Calculated properties

Crystal, Space group, System, Functional, Remark, Result, lab value
MgCdHgTe₃, #44, -, PBEsol, -, lattice parameter a 4.592 Å; b-axis lattice constant 4.593 Å; unit-cell parameter c 19.34 Å; ρ 5.863 g/cm³; average nearest-neighbor distance 2.799 Å; avg. distance from Te to its 4 NNs 2.805 Å, -
AgGa2AsSe2, I-4m2, -, PBE0, -, atomic volume 24 Å3/atom, -
Ba2TaO4, I4/mmm, -, LDA, -, D(E) averaged from about 0.2 eV below to about 0.2 eV above E_F 0.302 states/eV per atom, -
Pb2HfSnO6, Imm2, -, PBEsol, -, electron effective mass m* 0.38 m0, -
Al6P2AsSb3, P3m1, -, HISS+SOC, -, calculated lowest direct band-gap energy E_dir 1.205 eV; direction-averaged hole mass m_h (harmonic mean) 0.261 m0, -
Co2PdSn4, R-3m, +0.75% biaxial strain in the (0001) plane, AM05, -, D(E) averaged from about 0.2 eV below to about 0.2 eV above E_F 0.631 states/eV per atom, -
AlPO₄, #216, constrained to the AlVO₄ lattice, PBEsol, -, lowest Γ-point phonon frequency excluding acoustic modes (imaginary reported as negative) 182.5 1/cm, -
Ba2ScO3F, P4/nmm, -1.6% uniaxial strain along [001], HSE06, -, calculated band gap E_g 5.1 eV, -
NaCdCl₃, #221, -, GW (G0W0@PBE), -, calculated band gap E_g 3.8 eV, -
KO, P63/mmc, -, PBEsol, without LO-TO splitting, highest-frequency Γ mode without LO–TO splitting 803 1/cm, "KO (Cmce): highest zone-centre phonon 762 cm⁻¹ (powder, Raman)"
CaMgTl₂Br₆, #148, -, r2SCAN, -, atomic volume 32 Å3/atom, -
BeHg₃S₄, #215, -, r2SCAN, -, atomic volume 23 Å3/atom, -
CaPt₃B₂, #191, -, MS-PBEl, -, atomic volume 14 Å3/atom, -
CsRb₂NbSe₃Te, #8, -, r2SCAN+D3(BJ), -, direction-averaged hole mass m_h (harmonic mean) 2.275 m0; maximum zone-centre vibrational frequency of the computational cell 320.9 1/cm, -
BaSi₂, #191, "ε_[11-20] = +0.5%, uniaxial", AM05, -, D(E) averaged from about 0.2 eV below to about 0.2 eV above E_F 0.582 states/eV per atom; ⟨v_F⟩ 5.530 10⁵ m/s; strain energy per atom 0.070 meV/atom; axial stress under uniaxial loading (tensile positive) 0.160 GPa, -
Cs₂CaCd₂Te₄, #12, -, B1WC, -, calculated lowest direct band-gap energy E_dir 2.348 eV, -
Ba₂Ga₄TeSe₇, #6, -, PBEsol, -, ΔH_f -1.0 eV atom⁻¹, -
RhP, #63, -, PBEsol, -, total EPC strength λ 0.467; electron MFP at room temperature 5.772 nm, -
NaMgRhH₆, #216, -, MACE-MPA-0 (machine-learned potential), -, atomic volume 9 Å3/atom, -
Mg₂YLu₂In, #156, -, MACE-MPA-0 (machine-learned potential), -, atomic volume 26 Å3/atom, -
ordered Ga₀.₂Al₀.₈N, #82, -, PBEsol, -, direction-averaged hole mass m_h (harmonic mean) 0.613 m0; Voigt–Reuss–Hill shear modulus 115.7 GPa; Young's modulus E in the Hill approximation 290.6 GPa; elastic stiffness c11 321.9 GPa; elastic stiffness c12 116.4 GPa, -
Zr3Rh6Fe2Co, C2/m, -, PBEsol, not the ground state, net magnetization 0.4 Bohr magnetons per atom, -
CaSn₂Te₃, #164, -, PBEsol, -, elastic stiffness c13 34.72 GPa; elastic stiffness c33 67.41 GPa; elastic stiffness c44 42.01 GPa; Poisson's ratio (Hill) 0.253; polycrystalline P-wave velocity 3.712 km/s; polycrystalline shear wave velocity 2.135 km/s, -
Hf2SnS3Se3, P3m1, -, r2SCAN, -, electron effective mass m* 0.48 m0, -